Simulation summary

With PBEsol, we obtain for a neutral Te vacancy in a sheet of CuTe (32-atom cell) a density of states within about 0.4 eV of the Fermi level of 0.388 states/eV per atom. With MACE-MPA-0 (machine-learned potential), we obtain for TiSnGe4Si2O16 (Pmm2) a transverse speed of sound in a polycrystal of 4.894 km/s and an elastic Debye temperature of 757.5 K. With PBEsol, we obtain for a film with its surfaces parallel to the (0001) planes of Ni₂In₃ (about 10 Å thick, with Au for the outermost In) a mean distance to the nearest neighbour of 2.535 Å and a height between the outermost atoms of 8.687 Å. With r²SCAN, we obtain for an Al substitutional on Pb (AlPb) in Sn₃PbSe₄ (#221) (1 in 4) a lattice constant a of 6.002 Å and a change in volume per atom of -2.348 %. Calculations on Ge₃HfSi₂N₈ (#5) with LAK (remark: doubtful: it includes the strain energy of another functional's geometry) yield a formation energy of -0.7 eV per atom. Calculations on a neutral Fe monovacancy (VFe) in RuFeS₄ (#10) (under +1.5% of biaxial strain in the (010) plane (on the ordered crystal's own axes), 24-atom cell, from the pure elements) with PBEsol yield a formation energy of 3.0 eV. With PBE, we obtain for Y2AlGaO6 (R-3) a mean electron effective mass of 0.55 electron masses. Calculations on a film with its surfaces parallel to the (001) planes of ZrGeO₄ (about 11 Å thick) with PBEsol yield an electron affinity of 3.9 eV. With PBEsol, we obtain for a (110) slab of HfZrN₂ (#123) (4.6 Å film) (remark: doubtful: it includes the strain energy of another functional's geometry) a surface energy of 1.8 J/m². Calculations on the (111) surface of alpha-Sn (Fd-3m) (7.5 Å film, hydrogen-capped) with PBEsol yield a theoretical smallest direct gap of 0.317 eV. Experiment gives bulk Sn (Fd-3m) a band gap of 0 eV (at an unstated temperature). Calculations on neutral O at an interstitial site (Oᵢ) in hexagonal LaCl₃ (24-atom cell) with r²SCAN yield a theoretical widest gap near the Fermi level of 3.754 eV and a theoretical gap between filled and empty levels of 3.754 eV. Experimentally, undoped LaCl3 (P63/m) has a band gap of 7.0 eV. Calculations on MgCdZn₃O₅ (#8) with PBEsol yield a mean electron effective mass of 0.15 electron masses. With PBEsol, we obtain for SrMgO₄ (#14) a volume of 12 Å³ per atom. Calculations on a two-dimensional (2D) nanosheet of ScSbSeTe₂ (#160) (2 layers) with PBE+D3(BJ) yield a cleavage energy of 0.8 J/m². Calculations on a neutral Ti monovacancy (VTi) in ZrGa2-type TiAl₂ (36-atom cell) with PBE yield a mean outward shift of the defect site's first shell of neighbours of -0.034 Å and a largest shift of a host atom of 0.119 Å. Calculations on SnGe₃ (#160) with LDA yield a density of states within about 0.2 eV of the Fermi level of 0.091 states/eV per atom.